Calculated properties

chalcopyrite ZnSnAs2, at the r2SCAN+rVV10 geometry / HLE17 / calculated band gap Eg: 0.18 eV; vs measured: band gap 0.73 eV (chalcopyrite, 300 K)
LiCa3OsO6 [R-3c] / vdW-DF3-opt2 (remark: in its own antiferromagnetic order) / magnetic moment per atom: 0.00 μB/atom
B6P [R-3m] / HSE06+D3 / cell volume per atom: 8.5 Å³/atom
cubic Mg2Ge / rVV10 / cell volume per atom: 22.2 Å³/atom
CeMoO4Cl [Pc] / PBE+U / cell volume per atom: 16.2 Å³/atom; vs measured: volume 15.71 Å³/atom (297 K, diffraction)
CsCl-type TmAu [Pm-3m] / revPBE / unit cell dimension a: 3.578 Å; vs measured: a = 3.52 Å (diffraction)
Rb2CuVS4 [Fddd] / PBE+U / calculated minimum direct band gap: 1.61 eV
ZnMn2O4 [I4_1/amd] / revPBE / unit cell dimension a: 5.763 Å / length of lattice vector c: 9.632 Å; vs measured: a = 5.72, c = 9.24 Å (hetaerolite)
Mo2BC [Cmcm] / HSEsol / C33: 658 GPa / C44: 201 GPa / C66: 212 GPa
hcp Ho [P6_3/mmc] / vdW-DF2 / C33: 84.0 GPa / C44: 25.1 GPa / C66: 25.5 GPa; vs measured: C33 81.1 GPa (hcp, 300 K), C44 26.1 GPa (hcp, 300 K)
TlBiS2 [R-3m] / rVV10 / formation energy per atom: -0.48 eV atom⁻¹
orthorhombic LaScO3 [Pnma] / DFT (PBEsol) / unit cell dimension a: 5.763 Å / length of lattice vector c: 5.638 Å; vs measured: a = 5.794, b = 8.095, c = 5.678 Å (295 K, on the paper's own axes)
PdPb2 [I4/mcm] / PBE+D3 / formation energy per atom: -0.20 eV atom⁻¹
KSbSe2 [P-1] / DFT (PBEsol) / formation energy per atom: -0.67 eV atom⁻¹
CaSnSiO5 [C2/c] / RPBE (remark: of the electrons alone, at long wavelengths) / refractive index n: 1.86 / birefringence: 0.0523; vs measured: refractive index 1.784 (malayaite, at 589 nm, single value given for biaxial mineral)
CsLu7S11 [Cmce] / hybrid DFT (HSE06) / calculated minimum direct band gap: 2.98 eV